skutterudite rhodium triantimonide / DFT-LDA / incompressibility: 106 GPa [observed: bulk modulus = 95 GPa (skutterudite, powder, 298 K, Birch fit below 10 GPa, B0' fixed at 6, high-pressure XRD)]
antifluorite Be2B (Fm-3m) / r²SCAN, Reuss's bound at 300 K / incompressibility: 139 GPa [observed: bulk modulus = 152 GPa (ceramic, contains BeO and BeB2 impurities, some porosity)]
NaCl-type lanthanum monosulphide / vdW-DF-cx / incompressibility: 89 GPa [observed: bulk modulus = 89 GPa (powder, synchrotron X-ray diffraction in a diamond anvil cell)]
Ca3Fe2Si3O12 (Ia-3d) / r²SCAN+D3 / incompressibility: 158 GPa [observed: bulk modulus = 157 GPa (andradite garnet, adiabatic)]
zirconium tin carbide MAX phase (P63/mmc, no. 194) / BEEF-vdW / incompressibility: 129 GPa
YBCO (Ba2YCu3O7) / PET-OMat, Reuss's bound at 300 K, on a structure that the potential relaxed and DFT didn't / incompressibility: 82 GPa [observed: bulk modulus = 114.8 GPa (single crystal, high-pressure X-ray diffraction)]
CsCl-type CsI (Pm-3m) / PBE+D3 / incompressibility: 12 GPa [observed: bulk modulus = 12.4 GPa (single crystal, 295 K, from single-crystal elastic constants)]
sphalerite zinc telluride / r²SCANh / incompressibility: 50 GPa [observed: bulk modulus = 51 GPa (cubic ZnS type, mean cation polyhedral modulus, equals crystal's by symmetry)]